{"compound": "CrAs", "space_group": "P63/mmc", "expt.": "CrAs (MnP type, Pnma): band gap = 0 eV (a metal, no gap)", "method": "r2SCAN meta-GGA", "calculated bandgap energy [eV]": 0.00}
{"compound": "cubic GaSb", "system": "+2% uniaxial strain along [111]", "method": "MACE-MPA-0 (machine-learned potential)", "frequency of the lowest Γ-point optical mode (negative values denote imaginary frequencies) [cm-1]": 194.1}
{"compound": "monoclinic MnVO3", "space_group": "P2_1/c, #14", "method": "r2SCAN meta-GGA", "magnetic moment [μB/atom]": 0.00}
{"compound": "tetragonal ordered CdS0.5Se0.5", "space_group": "P-4m2, #115", "system": "-1.5% biaxial strain in the (110) plane", "method": "DFT (PBE)", "mean atomic volume [A^3/atom]": 27.6}
{"compound": "scheelite-type SrMoO4", "system": "+4.5% shear strain between [001] and [110]", "method": "MACE-MPA-0 (machine-learned potential)", "energy relative to the unstrained structure [meV per atom]": 2.876, "shear stress σs [GPa]": 1.327}
{"compound": "rutile VO2", "space_group": "P4_2/mnm, #136", "system": "spins ferromagnetic", "method": "PW91", "magnetic moment [μB/atom]": 0.33}
{"compound": "Pb2Cd3ZnSe6", "space_group": "P4/mmm", "system": "at 1.5 GPa", "method": "PET-OMAD-S (machine-learned potential)", "mean atomic volume [A^3/atom]": 23.3}
{"compound": "monoclinic Cu2Cr6B4O17", "space_group": "Cm, #8", "method": "PBE+U", "cell length a [Å]": 15.39, "b-axis lattice constant [Å]": 6.092, "c [Å]": 10.95, "angle between the a and c axes of the conventional cell [deg]": 134.7}
{"compound": "tetragonal BaTe3", "space_group": "P-42_1m, #113", "system": "+1.2% uniaxial strain along [100]", "method": "DFT (PBEsol)", "mean atomic volume [A^3/atom]": 33.5}
{"compound": "monoclinic ordered HfS1.25Te0.75", "space_group": "Pm, #6", "method": "PBE+D3(BJ)", "shortest center-to-vertex distance in the Hf coordination polyhedron [Å]": 2.506, "d_max from Hf to its first coordination shell [Å]": 2.887}
{"compound": "tetragonal ZrGeSi2O8", "space_group": "I-4, #82", "method": "HSE06@PBE", "calculated bandgap energy [eV]": 4.15}
{"compound": "trigonal ordered SnS1.5Se0.5", "space_group": "P3m1, #156", "method": "PBE+D3(BJ)", "calculated bandgap energy [eV]": 0.80}
{"compound": "hexagonal TiMoSe2S2", "space_group": "P-6m2, #187", "method": "DFT (PBE)", "remark": "doubtful: it includes the strain energy of another functional's geometry", "formation energy [eV/atom]": -0.89}
{"compound": "Pt4GeSi3", "space_group": "R3m", "method": "DFT (PBEsol)", "mean atomic volume [A^3/atom]": 15.0}
{"compound": "hexagonal LaPd5", "space_group": "P6/mmm, #191", "system": "-3% biaxial strain in the (0001) plane", "method": "DFT (PBEsol)", "density of states within about 0.2 eV of the Fermi energy [states/eV per atom]": 0.712}
{"compound": "MgZnHfSnO6", "space_group": "R3", "system": "-1.2% uniaxial strain along [0001]", "method": "r2SCAN meta-GGA", "energy relative to the unstrained structure [meV per atom]": 1.204, "uniaxial stress (tension positive) [GPa]": -2.588}
{"compound": "monoclinic ordered Mg0.2Zn0.8O", "space_group": "C2/m, #12", "system": "-1.5% biaxial strain in the (001) plane", "expt.": "Mg0.2Zn0.8O (wurtzite, P63mc): band gap = 3.58 eV (film, 300 K, UV-Vis transmittance and reflectance)", "method": "r2SCAN0", "calculated bandgap energy [eV]": 4.44}
{"compound": "Fe4STe3", "space_group": "Pmm2", "system": "+1% biaxial strain in the (100) plane", "method": "r2SCAN meta-GGA", "calculated bandgap energy [eV]": 0.00}
{"compound": "trigonal ordered In2Se0.5S0.5", "space_group": "P3m1, #156", "method": "PET-OMAD-S (machine-learned potential)", "remark": "doubtful: it includes the strain energy of another functional's geometry", "formation energy [eV/atom]": -0.29}
{"compound": "rock-salt SnTe", "space_group": "Fm-3m", "system": "at 0.5 GPa", "expt.": "SnTe (Fm-3m) at ambient pressure: volume = 31.55 Å³/atom (diffraction)", "method": "DFT-LDA", "mean atomic volume [A^3/atom]": 30.2}
{"compound": "orthorhombic VWC2", "space_group": "Pmm2, #25", "method": "r2SCAN meta-GGA", "formation energy [eV/atom]": -0.17}
{"compound": "monoclinic LuInGaAlO6", "space_group": "Cm, #8", "system": "-1.2% uniaxial strain along [010]", "method": "DFT (PBEsol)", "harmonic mean of the directional hole effective masses [m_0]": 2.215}
{"compound": "cubic MgPb2TeO6", "system": "+1% biaxial strain in the (001) plane", "expt.": "unstrained MgPb2TeO6 (Fm-3m): highest zone-centre phonon = 761 cm⁻¹ (powder, Raman)", "method": "DFT (PBE)", "remark": "without LO-TO splitting", "highest phonon wavenumber at q = 0 (without LO–TO splitting) [cm-1]": 721}
{"compound": "tetragonal CaMnBi2", "space_group": "P4/nmm, #129", "system": "+3% shear strain between [110] and [001]", "expt.": "unstrained CaMnBi2 (P4/nmm): ordered moment = 3.68 μB (single crystal, for Mn, 50 K, single-crystal neutron diffraction)", "method": "DFT (PBE)", "remark": "not the ground state", "density of states within about 0.2 eV of the Fermi energy [states/eV per atom]": 0.647, "spin polarisation near the Fermi level [%]": -13.57, "maximum spin magnetic moment on a single atom [μB]": 3.539, "energy relative to the unstrained structure [meV per atom]": 1.155, "shear stress σs [GPa]": 0.496}
{"compound": "trigonal Sn2S2SeTe", "space_group": "P3m1, #156", "system": "-0.75% biaxial strain in the (0001) plane", "method": "DFT-LDA", "density of states within about 0.2 eV of the Fermi energy [states/eV per atom]": 0.227, "energy relative to the unstrained structure [meV per atom]": 1.035, "average in-plane stress (tensile positive) [GPa]": -0.895}
{"compound": "orthorhombic HfNbTi2Si4", "space_group": "Pmmm, #47", "system": "at 2 GPa", "method": "r2SCAN meta-GGA", "calculated bandgap energy [eV]": 0.00}
{"compound": "rhombohedral Ga7As2Sb5", "space_group": "R3m, #160", "method": "PET-MAD-S 1.6 (machine-learned potential)", "elastic stiffness coefficient c44 [GPa]": 29.89, "ν_VRH": 0.244, "Vickers hardness predicted by an empirical model [GPa]": 4.936, "polycrystalline longitudinal sound velocity [km s⁻¹]": 4.212, "S-wave velocity of the polycrystalline material [km s⁻¹]": 2.450, "Debye temperature derived from elastic moduli [K]": 269.2}
{"compound": "fcc Ni", "system": "-0.8% uniaxial strain along [001]", "method": "EAM (force field)", "energy relative to the unstrained structure [meV per atom]": 0.282, "uniaxial stress (tension positive) [GPa]": -1.058}
{"compound": "trigonal BaZnO2", "space_group": "P3m1, #156", "system": "at 0.5 GPa", "expt.": "BaZnO2 (P3121) at ambient pressure: volume = 16.84 Å³/atom (diffraction)", "method": "CHGNet 0.3.0 (machine-learned potential)", "mean atomic volume [A^3/atom]": 19.4}
{"compound": "orthorhombic Ti2CrN3", "space_group": "Immm, #71", "system": "+1.6% biaxial strain in the (001) plane", "method": "SevenNet-0 (machine-learned potential)", "mean atomic volume [A^3/atom]": 9.4}
{"compound": "cassiterite (SnO2)", "expt.": "C11 = 261.7 GPa (single crystal), C12 = 177.2 GPa (cassiterite (rutile structure), 298 K), C13 = 155.5 GPa (single crystal), C33 = 449.6 GPa (single crystal), C44 = 103.1 GPa (cassiterite (rutile structure), 298 K)", "method": "PET-OMat-S (machine-learned potential)", "elastic stiffness coefficient c11 [GPa]": 53.77, "elastic stiffness coefficient c12 [GPa]": 293.4, "elastic stiffness coefficient c13 [GPa]": 126.8, "elastic stiffness coefficient c33 [GPa]": 370.6, "elastic stiffness coefficient c44 [GPa]": 85.83}
{"compound": "hexagonal KCo2Zn9", "space_group": "P6/mmm, #191", "method": "DFT-LDA", "frequency of the lowest Γ-point optical mode (negative values denote imaginary frequencies) [cm-1]": -45.39}